First-principles data

We ran r²SCAN on Nb3B2S [P63/mmc, #194] and found that its volume per atom is 14 Å³/atom.

We ran r²SCAN+rVV10 on RbPb3Cl7 (rubidium lead chloride) [C2/m, #12] and found that its volume per atom is 29 Å³/atom.

We ran r²SCAN+rVV10 on C17H16N2O5 [Cc, #9] and found that its volume per atom is 9 Å³/atom.

We ran r²SCAN+U on MgCr2O9P2 [Pnma, #62] and found that its volume per atom is 11 Å³/atom.

When YMnInSe3 (yttrium manganese indium selenide) [Cmcm, #63] is calculated with r²SCAN+rVV10, the volume per atom is 26 Å³/atom.

When Ir2SnSi2 (iridium tin silicide) [I4/mmm, #139] is calculated with r²SCAN, the volume per atom is 16 Å³/atom.

When HgGa2Te3Se [P1] is calculated with r²SCAN+rVV10, the volume per atom is 30 Å³/atom.

When TiMn3Ca2Sr2O12 [Pm, #6] is calculated with r²SCAN+U, the volume per atom is 11 Å³/atom.

We ran r²SCAN on the Fe-Co compound FeCo2 [P4/mmm, #123] and found that its volume per atom is 11 Å³/atom.

We ran r²SCAN+rVV10 on LiTlAg2Br6 (lithium thallium silver bromide) [R3, #146] and found that its volume per atom is 27 Å³/atom.

When Gd7Ti8O26 (gadolinium titanium oxide) [P1, #1] is calculated with r²SCAN+U, the volume per atom is 13 Å³/atom.

We ran r²SCAN on the Ca-Mg-Cd compound CaMgCd4 [C2/m, #12] and found that its volume per atom is 24 Å³/atom.

We ran r²SCAN on Zn2Ti3O8 [C2/m] and found that its volume per atom is 11 Å³/atom.

When InCrUO6 [P-31c] is calculated with r²SCAN+U, the volume per atom is 12 Å³/atom.

We ran r²SCAN on the V-Fe-Co compound V2Fe2Co [Cmcm, #63] and found that its volume per atom is 12 Å³/atom.

We ran r²SCAN on VCeOTe2 [C2/m, #12] and found that its volume per atom is 23 Å³/atom.

We ran r²SCAN on MgHf2In [P4/mmm] and found that its volume per atom is 21 Å³/atom.

When Ca3Ir2Si3 (calcium iridium silicide) [Cmcm, #63] is calculated with r²SCAN, the volume per atom is 21 Å³/atom.

When Fe7Ge (iron germanide) [I4/mmm, #139] is calculated with r²SCAN, the volume per atom is 12 Å³/atom.

When MoFeO4F [P4/nmm, #129] is calculated with r²SCAN+U, the volume per atom is 14 Å³/atom.

We ran r²SCAN on the Hf-Fe-Ir compound Hf2Fe3Ir [P63/mmc, #194] and found that its volume per atom is 15 Å³/atom.

We ran r²SCAN+rVV10 on Ba4MnP4 (barium manganese phosphide) [P42/nmc, #137] and found that its volume per atom is 31 Å³/atom.

We ran r²SCAN+rVV10 on Ba6Ge2ON [P21/c, #14] and found that its volume per atom is 31 Å³/atom.

We ran r²SCAN on WMnB2 (tungsten manganese boride) [Amm2, #38] and found that its volume per atom is 10 Å³/atom.

When Ag2ReF7 (silver rhenium fluoride) [C2/c, #15] is calculated with r²SCAN, the volume per atom is 14 Å³/atom.

When KU2Se6 (potassium uranium selenide) [Immm, #71] is calculated with r²SCAN+rVV10, the volume per atom is 27 Å³/atom. Experimentally, it has a volume of 27.17 Å³/atom (153 K, diffraction).

We ran r²SCAN+U on Mg14NiVO16 (magnesium nickel vanadium oxide) [P4/mmm, #123] and found that its volume per atom is 9 Å³/atom.

When the Ca-La-Co compound CaLaCo [Cmcm, #63] is calculated with r²SCAN, the volume per atom is 31 Å³/atom.

When SrNiP2 (strontium nickel phosphide) [Cmcm, #63] is calculated with r²SCAN, the volume per atom is 18 Å³/atom.

We ran r²SCAN on Li4HfS4 (lithium hafnium sulfide) [C2/m, #12] and found that its volume per atom is 19 Å³/atom.

When Rb2Ra2O3 (rubidium radium oxide) [C2/m, #12] is calculated with r²SCAN+rVV10, the volume per atom is 26 Å³/atom.

When KMgPdCl6 (potassium magnesium palladium chloride) [C2, #5] is calculated with r²SCAN+rVV10, the volume per atom is 26 Å³/atom.